K2NbF7 (P21/c): theory against experiment

Volume. Calculations give 15.55 Å³/atom with DFT-r2SCAN. Experiment gives 15.75 Å³/atom (diffraction).

Density. Calculations give 3.25 g/cm³ with DFT-r2SCAN. Measurements give 3.21 g/cm³ (monoclinic).